[RPA@r2SCAN] tin(IV) selenide in R3̄m: heat of formation = -0.43 eV atom⁻¹; vs measured: SnSe2 (P-3m1): formation enthalpy = -120 kJ/mol (298 K, thermochemical tables)
[PET-OMAD-S (machine-learned potential)] Sn₂Ge₅Te₇ in R3̄m, -1% [0001] uniaxial strain: mean atomic volume = 27.0 Å^3/atom
[DFT (r2SCAN)] SnCr₂Ag₂S₆ in C2: mass density = 4.277 g/cm3, average nearest-neighbour interatomic distance = 2.382 Å, unit cell dimension a = 6.206 Å, cell length b = 10.79 Å, length of lattice vector c = 14.74 Å, conventional unit cell angle β = 97.00 deg
[AM05] AlPdLa in P6̄m2: DOS near EF (about ±0.2 eV) = 0.881 states/eV per atom, ⟨vF⟩ = 4.100 10⁵ m/s